Calculated properties

Crystal; Symmetry; Case; lab value; Functional; Computed band gap [eV]
H3BOF4; P-1, no. 2; at 4.5 GPa; -; HSE06+D3(BJ); 10.8
ordered CaS0.5Se0.5; P4/mmm, no. 123; +0.75% biaxial strain parallel to (001); -; r2SCAN0; 4.2
Ga3BiSeTe5; Cm; on the lattice of BiSb3SeTe5; -; r2SCAN+SOC; 0.0
Sc2O2S; P-3m1, no. 164; -3% uniaxial deformation along [0001]; -; DSH; 4.1
Pb2GeSiO8; C2/m, no. 12; -; -; B3PW91; 1.6
spinel ZnGa2O4; Fd-3m, no. 227; -; -; BEEF-vdW; 2.4
ordered Sn0.25Si0.75; P3m1, no. 156; at 1 GPa; -; HSE06; 0.5
TiNbNi; I4mm, no. 107; -; -; HSE06; 0.0
MgZnO2; P3m1; -2% biaxial strain in the (0001) plane; MgZnO2 (alloy, P63mc): band gap = 4.5 eV (film); r2SCAN; 2.1
In2SnPb; F222, no. 22; -; -; AM05; 0.0
ZrNbRuN3; P6322, no. 182; -; -; HSE06; 0.0
full-Heusler TaFe2Al; -; at 8 GPa; -; HSE06; 1.8
Ce2Co2Si3Ge3; C2, no. 5; -; -; SOGGA11; 0.0
Mo2AlC; P63/mmc, no. 194; at the lattice parameters of Ta2AlC; -; PBEsol+DMFT; 0.0
Ca2AsPS6; R3, no. 146; +1% biaxial strain parallel to (0001); -; HSE06+D3; 3.4
TlGaAlP3; P3m1, no. 156; -; -; LDA; 0.4